Computed values

Crystal	Symmetry	Case	Method	Result	measured
orthorhombic SrGa2Se2Te2	Cccm	-	DFT-r2SCAN	electron effective mass 0.34 m_e	-
GeS2	Fdd2	+0.8% uniaxial strain along [010]	DFT-HSE06	volume 29.1 Å³/atom	unstrained GeS2 (Fdd2): volume 24.82 Å³/atom (diffraction)